DFT results

In the lab, Fe4MnSi3 (alloy, P63/mcm) shows a saturation moment per atom of 0.9523 μB (20 K, vibrating-sample magnetometry).
Q: What does DFT (PBE) give for Fe$_{4}$MnSi$_{3}$ (Amm2)?
A: The net spin moment is 1.08 μB/atom.

Task: estimate the LAK result for KTiOTe (Pmm2).
Answer: net spin moment 0.26 μB/atom

Q: What does DFT (PBE) give for Lu$_{2}$FeCo$_{3}$ (P6$_{3}$/mmc)?
A: The net spin moment is 0.78 μB/atom.

Task: estimate the DFT (PBE) result for FeSn2 (Fmmm) (-1% uniaxial strain along [001]).
Answer: net spin moment 0.00 μB/atom

Q: What does DFT (PBE) give for CsCl-type MgEr?
A: The net spin moment is 1.28 μB/atom.

Q: What does r2SCAN+rVV10 give for TmLi$_{2}$In (Fm$\bar{3}$m)?
A: The net spin moment is 0.41 μB/atom.

Task: estimate the r2SCAN meta-GGA result for Ba2LaRuO6 (P-1).
Answer: net spin moment 0.30 μB/atom

Q: What does WC give for FeB2 (P6/mmm)?
A: The net spin moment is 0.21 μB/atom.

Q: What does DFT (PBE) give for CdMnTe$_{2}$ (P4/mmm) (remark: not the ground state)?
A: The net spin moment is 1.20 μB/atom.

Task: estimate the PBE+U result for Co$_{2}$MnMoO$_{8}$ (C2/m).
Answer: net spin moment 0.42 μB/atom

Task: estimate the DFT (PBE) result for FePt$_{2}$Ni (P4/mmm).
Answer: net spin moment 1.17 μB/atom

Task: estimate the DFT (PBE) result for Cr2CO (R-3m) (on the lattice of V2CO).
Answer: net spin moment 0.76 μB/atom

Task: estimate the DFT (PBEsol) result for MnFeAlSb (P21).
Answer: net spin moment 0.91 μB/atom

Q: What does DFT-LDA give for Co$_{2}$Cu (I4/mmm)?
A: The net spin moment is 1.05 μB/atom.

Task: estimate the DFT (PBEsol) result for Ruddlesden–Popper Sr$_{2}$FeO$_{3}$F (ferromagnetic (001) planes stacked antiferromagnetically).
Answer: net spin moment 0.00 μB/atom

Task: estimate the PBE+U result for NaFe3O2F6 (P21/c).
Answer: net spin moment 0.00 μB/atom

Task: estimate the vdW-DF-C09 result for FeCoO2 (P3m1) (+0.75% uniaxial strain along [0001]).
Answer: net spin moment 1.68 μB/atom

Task: estimate the DFT (PBE) result for Mn$_{6}$Ni$_{6}$C (Fd$\bar{3}$m).
Answer: net spin moment 1.69 μB/atom

Q: What does PBE+U give for InCo$_{7}$O$_{12}$ (Im$\bar{3}$)?
A: The net spin moment is 0.10 μB/atom.

As measured, unstrained HfFe2 (MgCu2 type, Fd-3m) has a saturation moment per atom of 0.973 μB.
Q: What does r2SCAN meta-GGA give for C15 HfFe2 (Fd-3m) (on the lattice of LuFe2)?
A: The net spin moment is 1.21 μB/atom.

Task: estimate the DFT-LDA result for iron monoselenide (Cmme).
Answer: net spin moment 0.00 μB/atom

Task: estimate the r2SCAN meta-GGA result for MnAu (Pm$\bar{3}$m) (uniaxially strained by +1% along [001], zero transverse strain).
Answer: net spin moment 0.00 μB/atom

Q: What does r2SCAN meta-GGA give for NbCoNiAl (P4mm)?
A: The net spin moment is 0.08 μB/atom.

Q: What does DFT (PBEsol) give for gaspéite (nickelous carbonate) (uniaxially strained by +2% along [11$\bar{2}$0], zero transverse strain)?
A: The net spin moment is 0.00 μB/atom.